Simulation summary

MgNiF₆ (magnesium nickel fluoride) (R-3), compare: mixture by PBEsol against the same mixture => energy in PBEsol above the mixture of its competing phases -93 meV per atom
Cs3KHgSe3 (P31c) by hybrid DFT (HSE06) => calculated least direct gap 2.57 eV
CoV₂O₅ (cobalt vanadium oxide) (C2/c) by r2SCAN+U => volume 12.1 Å³ per atom
CsLuCd₃Te₅ (cesium lutetium cadmium telluride) (R3m) by hybrid DFT (HSE06) => calculated band gap 1.95 eV
NbKr₂Br₅ (P-1), spin-unpolarized by r2SCAN+rVV10 => calculated band gap 1.93 eV
NiCoGeO4 (Imma) by r2SCAN+U => volume 10.3 Å³ per atom
LiBeH₃ (lithium beryllium hydride) (P-1) by G0W0 with the Bethe-Salpeter equation (from r2SCAN) => calculated optical gap by G0W0 and the Bethe-Salpeter equation 6.87 eV, energy of the lowest direct exciton by G0W0 and the Bethe-Salpeter equation 6.93 eV, calculated binding energy of the exciton that the optical gap counts 0.84 eV
ilmenite-type LiAsO₃ (R-3) by r2SCANh => magnetic moment 0.00 μB per atom
Fe₅RhSi₂ (iron rhodium silicide) (P-4m2) by DFT (r2SCAN) => magnetic moment 1.48 μB per atom
CoB₂O₄ (Imm2) by r2SCAN+U => calculated least direct gap 3.19 eV
CuF₂ (copper fluoride) (Pna2₁) by r2SCAN+D4 => magnetic moment 0.00 μB per atom
BeGaAsTe (P3m1) by r2SCAN+rVV10 => formation energy -0.42 eV per atom
SrAlSbTe₄ (P1) by the learned potential PET-MAD, at its own relaxed structure and not DFT's => volume in a learned potential, at its own relaxed structure 39.47 Å³ per atom, formation energy in a learned potential, at its own relaxed structures -0.753 eV per atom, energy above rivals in a learned potential, at its own relaxed structures 117 meV per atom
NpZrF₈ (neptunium zirconium fluoride) (I4₁22) by DFT (r2SCAN) => volume 12.4 Å³ per atom
Tb₅Ga₃ intermetallic (I4/mcm) by DFT (r2SCAN) (remark: 4f moments left out) => magnetic moment 0.00 μB per atom
RbTi₂O₃N (P-1) by r2SCAN+rVV10 => magnetic moment 0.00 μB per atom
Ba₂BiNbO₆ (barium bismuth niobium oxide) (R-3) by DFT (r2SCAN) => density 7.08 g/cm³, energy above competing phases 22 meV/atom, cohesive energy 5.68 eV/atom
Y2MnCrO7 (Imma) by r2SCAN+U => formation energy -2.93 eV per atom
La₂ThAl₃ intermetallic (P6₃/mmc) by DFT (r2SCAN) => density 6.06 g/cm³, energy above competing phases 105 meV/atom, cohesive energy 4.43 eV/atom, states at Fermi level 0.63 per eV per atom
Mg₄CoNi₃Si₄ (magnesium cobalt nickel silicide) (Pm) by DFT (r2SCAN) => density 4.64 g/cm³, energy above competing phases 29 meV/atom, cohesive energy 4.07 eV/atom, states at Fermi level 0.31 per eV per atom
PbF2 (P-3m1) by DFT (PBE) => density 8.46 g/cm³, energy above competing phases 139 meV/atom, cohesive energy 3.99 eV/atom; vs measured: PbF2 (phase not stated): density = 8.24 g/cm³ (293 K, one of two values), cohesive energy = 3.51 eV per atom (heats of formation)
NaTl₂RhF₆ (sodium thallium rhodium fluoride) (Fm-3m) by DFT (PBE) => calculated band gap 1.69 eV
Y3Cu3Sb4 (I-43d) by DFT (r2SCAN) => magnetic moment 0.00 μB per atom
EuSe₂ (europium selenide) (I4/mcm) by DFT (PBE) => largest atomic moment 6.73 μB, magnetisation 1.03 T, size of the spin polarisation at Fermi level 47 %, lead of parallel spins over the best other order 1 meV per magnetic atom; vs measured: saturation moment per atom = 2.333 μB (tetragonal, single crystal, in a saturating field, 2 K, isothermal magnetisation)